Computed values

RhCuGa2 (Cmme, #67) by r²SCAN -> volume 13.4 Å3/atom
C28H14I2N4S12 (P-1, #2) by r2SCAN+rVV10 -> volume 13.7 Å3/atom
Tl3PaU3Te8 (R-3m, #166) by r2SCAN+rVV10 -> volume 37.2 Å3/atom
Ag4GaTe5 (I4/m, #87) by r2SCAN+rVV10 -> volume 24.3 Å3/atom
RaMgSi (P4/nmm, #129) by r²SCAN -> volume 30.0 Å3/atom
CsNpPuCl6 (P-31c, #163) by r2SCAN+U -> volume 39.3 Å3/atom
Sr2Sc2O5 (P4/mmm, #123) by r²SCAN -> volume 14.4 Å3/atom
Mg14FeVO16 (Pmmm, #47) by r2SCAN+U -> volume 9.4 Å3/atom
Na2Np2O7 (sodium dineptunate) (P2_1/c, #14) by r²SCAN -> volume 14.4 Å3/atom
K6Ti2OS6 (P2_1/c, #14) by r2SCAN+rVV10 -> volume 28.2 Å3/atom; vs experiment: volume = 28.64 Å³/atom (diffraction)
Rb2Pb2Se2S (C2/m) by r2SCAN+rVV10 -> volume 35.7 Å3/atom
KPb2CeSe4 (P2/m) by r2SCAN+rVV10 -> volume 29.6 Å3/atom
Rb2TeS3 (P21/c) by r2SCAN+rVV10 -> volume 34.9 Å3/atom
CaLaPd2 (P4/mmm) by r²SCAN -> volume 23.3 Å3/atom
Mg2Ru5GaB2 (Pmc2_1, #26) by r²SCAN -> volume 12.8 Å3/atom
Rb2Bi(IO3)5 (Aem2) by r²SCAN -> volume 17.5 Å3/atom; vs experiment: volume = 17.37 Å³/atom (298 K, diffraction)
La12Ni6Te (Im-3, #204) by r²SCAN -> volume 28.6 Å3/atom
K2Hg2F7 (Cmmm, #65) by r²SCAN -> volume 16.7 Å3/atom
Rb3CeY3Se8 (R-3m, #166) by r2SCAN+rVV10 -> volume 32.1 Å3/atom
GaAlBr4 (Pnna, #52) by r2SCAN+rVV10 -> volume 30.6 Å3/atom
Sr2RhZnN (P4/mmm) by r²SCAN -> volume 22.0 Å3/atom
K2MnZr2Te6 (C2/m, #12) by r2SCAN+rVV10 -> volume 33.8 Å3/atom
CmPO4 (P2_1/c, #14) by r²SCAN -> volume 12.2 Å3/atom
RuRhPt (Imm2, #44) by r²SCAN -> volume 14.1 Å3/atom
Au2Ga2Se3S (C2, #5) by r²SCAN -> volume 24.0 Å3/atom
CsKFe4S6 (Amm2, #38) by r²SCAN -> volume 24.8 Å3/atom
C11H14N2O4 (P-1) by r2SCAN+rVV10 -> volume 8.7 Å3/atom
GaPTeSe3 (P1, #1) by r2SCAN+rVV10 -> volume 27.6 Å3/atom
Cs2KCmF6 (P-1, #2) by r²SCAN -> volume 22.0 Å3/atom
FeCo6Pt (C2/m) by r²SCAN -> volume 11.6 Å3/atom
Ru5AlGe4 (P4/mmm) by r²SCAN -> volume 13.5 Å3/atom
Y2Br2F (C2/m) by r2SCAN+rVV10 -> volume 26.0 Å3/atom